* CdP2Si (No. 122): Boltzmann equation in r²SCAN+rVV10 relative coherence contribution to the lattice thermal conductivity at 300 K (BTE, r2SCAN) 0.74 %, r2SCAN Boltzmann-transport lattice thermal conductivity anisotropy (highest/lowest direction) at 300 K 1.09, lattice thermal conductivity along the least conductive direction at 300 K (BTE, r2SCAN) 12.09 W/mK, average relative linewidth ⟨Γ/ω⟩ at 300 K from the r2SCAN phonon Boltzmann equation 0.82 %, average lattice thermal conductivity at 300 K from the Boltzmann transport equation with r2SCAN 12.83 W/mK [expt.: thermal conductivity = 13.6 W/(m K) (295 K)]